Calculated properties

YZnAl (P63/mmc), -1.2% biaxial strain in the (0001) plane; SevenNet-0 (machine-learned potential); ΔE vs. the undeformed cell 2.227 meV atom⁻¹; half-trace of the in-plane stress tensor (compression negative) -1.422 GPa
BeMnS2 (I-42d, #122); r²SCAN; magnetic moment 0.00 μB/atom
antifluorite Mg2Ge (Fm-3m), -1% uniaxial strain along [001]; DFT-LDA; median optical transition energy E_med 2.679 eV
P4S9 (P21/c); r2SCAN+D3(BJ); lattice parameter a 8.524 angstrom; b lattice parameter 12.66 angstrom; c-axis lattice parameter 13.10 angstrom; crystallographic density Dx 2.115 g/cc; avg. NN distance rNN 2.015 angstrom; ∠(a, c) of the conventional cell 113.6 degrees; vs observed: b = 12.637, c = 13.166 Å (X-ray diffraction, on the paper's own axes); P4S9 (phase not stated): density = 2.08 g/cm³
Ni7Zn (Fm-3m, #225); GGA-PBEsol; compression modulus 215 GPa
Cr2AlInSe6 (Cm, #8), FM state; DFT-LDA; magnetic moment 0.60 μB/atom
Mg5Pd4Pt (P4/mmm), +1.12% shear strain between [100] and [001]; mBEEF (remark: doubtful); mean density of states in a window of roughly ±0.2 eV centred on EF 0.235 states/eV per atom
NbMoSe4 (R3m, #160), at 8 gigapascals; GFN1-xTB (tight binding); mean density of states in a window of roughly ±0.4 eV centred on EF 0.543 states/eV per atom